First-principles data

formula & space group & system & functional & result & experiment \\
\hline
trigonal strontium digermanide(11-20) surface & - & 10.3 Å film & DFT (LDA) & computed bandgap 0.00 eV & - \\
HfZrN$_{2}$(11-20) surface & P-6m2 & 9.4 Å film & DFT-PBEsol & electronic DOS in a window of about ±0.2 eV centered on the Fermi energy 0.515 states/eV per atom & - \\
L11 NiCu(11-20) surface & - & 7.4 Å film & optB86b-vdW & electronic DOS in a window of about ±0.2 eV centered on the Fermi energy 0.993 states/eV per atom; spin polarization around the Fermi energy -56.21 %; maximum local spin moment 0.500 μ_B & - \\
PtPdSi$_{2}$ & Pmn2$_{1}$ & point defect Zn$_{Si}$ (site 1 of 2), 1 in 16 & PET-MAD-S 1.6 (machine-learned potential) & substitutional energy -0.28 eV & - \\
NaKCl2 & P4/mmm & neutral Na vacancy, 32-atom cell & DFT-r2SCAN & avg. 1NN radial relaxation around the defect (+ outward, − inward) 0.305 Å; displacement d$_{max}$ of the most displaced host atom 0.347 Å & - \\
MoGeSi(110) surface & I4mm & 4.6 Å film & DFT-PBEsol & E$_{surf}$ 2.10 J/m² & - \\
Ag$_{2}$PdSn & Pmmn & - & DFT (LDA) & average volume per atom 16.7 Å^3/atom & - \\
ZrPtS$_{2}$Se$_{2}$ & P3m1 & - & rev-vdW-DF2 & unit cell dimension a 3.676 Å; cell length c 11.16 Å & - \\
GeSiN2O & P21 & (001) surface, 9.6 Å film & DFT-PBEsol & ionisation energy 6.52 eV & - \\
AlBN$_{2}$ & P3m1 & - & HSE06@PBE & computed bandgap 5.57 eV & - \\
In$_{3}$N$_{2}$As & P6$_{3}$mc & point defect V$_{N}$[0] (site 2 of 2), 36-atom cell & DFT-PBE & avg. 1NN radial relaxation around the defect (+ outward, − inward) -0.050 Å; displacement d$_{max}$ of the most displaced host atom 0.202 Å & - \\
Hg$_{5}$STe$_{4}$ & Imm2 & - & PET-MAD-S 1.6 (machine-learned potential) & average volume per atom 33.5 Å^3/atom & - \\
willemite-II trisilicon tetranitride & - & point defect In$_{Si}$, 1 in 12 & PET-OMat-S (machine-learned potential) & substitutional energy 4.36 eV & - \\
stannic oxide(0001) surface & P3$_{2}$21 & 6.3 Å film & PBE+D3 & E$_{surf}$ 1.12 J/m² & - \\
M'-type yttrium orthotantalate & - & point defect Y$_{Ta}$[0], 24-atom cell & revTPSS & computed largest spacing between adjacent energy levels near the Fermi level 4.172 eV; computed energy gap between occupied and unoccupied states 0.061 eV & YTaO4 (P2/c): optical gap = 5.1 eV (at an unstated temperature, from absorption and luminescence, on a powder) \\
Ga$_{4}$Al$_{3}$As$_{7}$ & R3m & point defect Cd$_{Al}$ (site 2 of 3), 1 in 9 & MACE-MPA-0 (machine-learned potential) & substitutional energy 1.17 eV & - \\
W2CoB2 & Immm & - & DFT-r2SCAN & computed bandgap 0.00 eV & - \\
hafnium zirconate(001) surface & P-42$_{1}$m & 19.3 Å film & HSE06@PBE & electron affinity 1.36 eV & - \\
Sn$_{14}$GeC & F-43m & - & DFT (LDA) & K$_{0}$ 50 GPa & - \\
cadmium monoantimonide(010) surface & Pbca & 4.1 Å film & DFT-HSE06 & ionisation energy 4.87 eV & - \\
BaGe$_{5}$(110) surface & Imma & 8.4 Å film & DFT-PBEsol & electronic DOS in a window of about ±0.2 eV centered on the Fermi energy 0.346 states/eV per atom & - \\
Cd$_{3}$Hg$_{3}$STe$_{5}$ & Cm & point defect Au$_{Hg}$ (site 1 of 3), 1 in 9 & DFT-PBEsol & computed energy gap between occupied and unoccupied states 0.000 eV & - \\
K$_{4}$AgAuBiSb & Cm & - & DFT-PBE & enthalpy of mixing ΔH$_{mix}$ from the C2/m end members K$_{4}$AgAuSb$_{2}$ and K$_{4}$AgAuBi$_{2}$ 0.863 meV/atom & - \\
GaAl$_{2}$P$_{2}$As(010) surface & Imm2 & 5.9 Å film & DFT-r2SCAN & average nearest-neighbour interatomic distance 2.363 Å; film thickness t from the outermost nuclear positions 4.482 Å; minimum atomic pair distance r$_{min}$ 2.325 Å & - \\